In3P2Sb (P3m1, trigonal); PBEsol; frequency of the lowest Γ-point optical mode (negative values denote imaginary frequencies): 28.03 1/cm
BaSrHf2O6 (Cmmm), N substituting for O (site 2 of 3), 8.33% N; HSE06@PBE; computed widest band gap in the vicinity of the Fermi level: 2.518 eV; computed electronic gap between occupied and empty levels: 1.887 eV; total spin moment per cell: 1 Bohr magnetons; maximum local spin moment: 0.249 Bohr magnetons
(100)-oriented Ag2CuSn surface (Pmn21, orthorhombic), 6.9 Å film; PET-OMat-S (machine-learned potential); surface energy: 0.64 J/m²
(001)-oriented gamma-LiAlO2 surface, 14.1 Å film; RPBE; CBM depth below vacuum: 2.16 eV
(110)-oriented alpha-Fe surface, 5.9 Å film; PBEsol (remark: doubtful); density of states within about 0.2 eV of the Fermi energy: 1.160 states/eV per atom
Sn2Ge2SeS2Te (Pm); LDA; cell volume per atom: 24.0 Å³/atom
YScInN3 (I4mm, tetragonal); PBEsol; incompressibility: 180 GPa
B4P3N (Pm-3m, cubic); GFN1-xTB (tight binding) (remark: doubtful: the cell and its end members may not have kept one structure); alloy formation enthalpy from the Fm-3m parent compounds BP and BN: 217.8 meV/atom
Ta3CN2 (Amm2, orthorhombic); PBEsol; density of states within about 0.4 eV of the Fermi energy: 0.228 states/eV per atom
(110)-oriented zincblende MgTe surface, 20.7 Å film; SevenNet-l3i5+D3(BJ) (machine-learned potential); surface energy: 0.45 J/m²
ordered GaSe0.5S0.5 (R3m, rhombohedral), two-dimensional (2D) nanosheet, 3 layers; HSE06@PBE; computed energy gap: 2.13 eV
NbC (P63/mmc), neutral O interstitial, 36-atom cell; PBE; density of states within about 0.4 eV of the Fermi energy: 0.400 states/eV per atom
periclase (MgO); PBEsol; cell volume per atom: 9.4 Å³/atom [expt.: volume 9.34 Å³/atom (diffraction)]
Y2TaNbO8 (C2, monoclinic); r2SCAN0; computed widest band gap in the vicinity of the Fermi level: 6.306 eV; computed electronic gap between occupied and empty levels: 6.306 eV
Cu, (111) film, about 8 Å thick, with Al for the outermost Cu; LDA (VWN); density of states within about 0.2 eV of the Fermi energy: 0.314 states/eV per atom
GaAl3P4 (Cc); LDA; E_f: -0.55 eV/atom
(101)-oriented ThCr2Si2-type BaRh2As2 surface, 3.8 Å film; PBEsol; surface energy: 1.08 J/m²
V2H (C2/m, monoclinic); r2SCAN+rVV10; density of states within about 0.4 eV of the Fermi energy: 0.643 states/eV per atom
In3SbBi2 (P3m1, trigonal); SevenNet-l3i5 (machine-learned potential); E_f: -0.02 eV/atom
Mg2BeCd2Te5 (R3m, rhombohedral); PET-OMat-S (machine-learned potential); cell volume per atom: 32.8 Å³/atom
BaSrS3 (I41md, tetragonal); r²SCAN; hole eff. mass (directional harmonic avg.): 1.070 m0; alloy formation enthalpy from the I41md parent compounds Ba2S3 and Sr2S3: 23.72 meV/atom
CdCl2-type CoCl2 (R-3m, rhombohedral), two-dimensional (2D) nanosheet, 2 layers; r2SCAN+rVV10; maximum local spin moment: 2.603 Bohr magnetons
Re2N (P63/mmc, hexagonal), substitutional carbon impurity at the nitrogen site, 1 in 8; PBE; density of states within about 0.4 eV of the Fermi energy: 0.358 states/eV per atom
PtNiAl2 (P21), (100) surface, 9.5 Å film; PBEsol; surface energy: 1.80 J/m²
Hf3Ge2 (P4/mbm, tetragonal), substitutional aluminum impurity at the germanium site, 1 in 12; PBE (remark: doubtful: it includes the strain energy of another functional's geometry); substitutional energy: 0.84 eV
HfSeTe (P3m1, trigonal); PBEsol; density of states within about 0.4 eV of the Fermi energy: 0.224 states/eV per atom
(11-20)-oriented ordered PbSe0.5Te0.5 surface (R-3m, rhombohedral), 8.9 Å film; PBE; CBM depth below vacuum: 3.76 eV
(0001)-oriented InGaO3 surface (R-3, rhombohedral), 14.1 Å film; PBE0@PBE; CBM depth below vacuum: 3.79 eV
alpha-GeSe (Pnma, orthorhombic), two-dimensional (2D) nanosheet, 4 layers; LDA; VBM depth below vacuum: 4.77 eV [expt.: GeSe (orthorhombic (GeS-type, Pnma)): ionisation energy 5.47 eV (photoemission)]
Al4PAs2Sb (Cmmm, orthorhombic); PET-OMat-S (machine-learned potential); incompressibility: 76 GPa
Lu2InSbO6 (R3, rhombohedral); r²SCAN; computed energy gap: 2.52 eV
ZrMoS4 (Pmma, orthorhombic), neutral antisite sulfur on the molybdenum sublattice, 24-atom cell; PBE+D3(BJ); average nearest-neighbor outward relaxation at the defect site: 0.112 angstrom; largest host-atom relaxation distance: 0.304 angstrom